First-principles data

compound; symmetry; system; theory; remark; result; experimental value
Zn2BeNi3; P4/mmm; spin-orbit: if heavy; r2SCAN; -; r2SCAN square-wire resistivity ρ (w = 8 nm, T = 300 K, any SOC correction included) 12.9 μΩ-cm; -
CrCuS2; P63mc; -; HSE06; -; calculated VBM–CBM gap 1.4 eV; CrCuS2 (R3m): band gap 0.83 eV (nanostructure, UV-vis-NIR absorption)
Ag3NOF8; P4/n; -; BSE on r²SCAN; -; "O K-edge XLD 14.08 Mb; E_CBM − E_peak for the first O K-edge XANES peak (BSE) 3.6 eV"; -
CrAlO3; R3c; temperature: 300; r²SCAN+U; without scattering by spins; "r2SCAN+U Boltzmann-transport lattice thermal conductivity κl along the highest-κ direction at 300 K 35.57 W/(m K); average κL at 300 K without isotope scattering (r2SCAN+U, phonon BTE) 33.33 W/(m K); r2SCAN+U phonon thermal conductivity in the a direction at 300 K from Boltzmann transport theory 31.87 W/(m K); lattice thermal conductivity along the b axis at 300 K (BTE, r2SCAN+U) 31.87 W/(m K); c-axis lattice thermal conductivity at 300 K from the Boltzmann transport equation with r2SCAN+U 35.57 W/(m K)"; -
CuPtOs3; P-3m1; -; r2SCAN; with spin-orbit coupling; E_hull (compound itself excluded from the hull) 43 meV per atom; -
NaCaI3; R-3; -; r2SCAN; -; magnetization M 0.0 Bohr magnetons per atom; -
HgCdTe2; F-43m; -; r²SCAN+rVV10; -; calculated lowest direct bandgap 0.18 eV; -
Sn2SbTe2; R-3m; -; r²SCAN+rVV10; -; ΔEf -0.2 eV/atom; -